Computed values

With rVV10, we obtain for BiP (bismuth phosphide) (space group R3m) a lowest zone-center optical phonon frequency (negative if imaginary) of 149.4 cm⁻¹.

Calculations on 3R-WS2 (space group R3m) (-2% biaxial strain in the (10-10) plane) with optB88-vdW (remark: without LO-TO splitting) yield a highest phonon wavenumber at q = 0 (without LO–TO splitting) of 429 cm⁻¹. In experiments on WS2 (P63/mmc), the highest zone-centre phonon is 438 cm⁻¹ (at 300 K, by infrared reflectance, on a pressed pellet).